Calculated properties

orthorhombic YIn3N4 [Pmn21, No. 31] by r2SCAN → magnetization M 0.00 Bohr magnetons per atom
orthorhombic CHBNF3 [Pnma, No. 62] by HSE06+D3 → calculated direct band gap 9.15 eV, crystal density 1.81 g/cm3, formation energy with respect to competing phases 233 meV per atom
trigonal Ba2Ca3O5 [P-3m1, No. 164] by r2SCAN → calculated direct band gap 2.83 eV
tetragonal CdBeO2 [I-42d, No. 122] by r2SCAN → cell volume per atom 10.3 A^3/atom
gamma-CuI [F-43m], compare: mixture by PBEsol → GGA-PBEsol atomic volume 26.21 A^3/atom, PBEsol formation energy -0.114 eV atom⁻¹; vs expt.: volume = 27.74 Å³/atom (diffraction), formation enthalpy = -67.8 kJ/mol (marshite, 298 K)
monoclinic Ga3TiO6 [C2, No. 5] by r2SCAN+U → max. atomic moment 0.68 Bohr magnetons, saturation magnetisation μ_0M_s 0.00 T, energy of the lowest non-ferromagnetic order relative to the ferromagnetic state -6 meV per magnetic atom
orthorhombic Sc2O3 [Pmma, No. 51] by r2SCAN → formation energy -3.74 eV atom⁻¹; vs expt.: Sc2O3 (Ia-3): formation enthalpy = -1908 kJ/mol (298 K, Kubaschewski thermochemical tables)
orthorhombic LaFeO3 (310) [Cmcm, No. 63] by r2SCAN → VBM depth below vacuum 4.50 eV
monoclinic Ba4IrO6(O2) [C2/m, No. 12] by HSE06 → calculated direct band gap 2.01 eV
trigonal Mg3Zn2O5 [P3m1, No. 156] by r2SCAN → magnetization M 0.00 Bohr magnetons per atom
orthorhombic Zn3VO5 [Pmn21, No. 31] by r2SCAN+U+rVV10 (remark: the magnetic order is undecided) → magnetization M 0.00 Bohr magnetons per atom
tetragonal Mg5Ni3O8 (001) [I4/mmm, No. 139] by r2SCAN → surface energy 1.14 J/m^2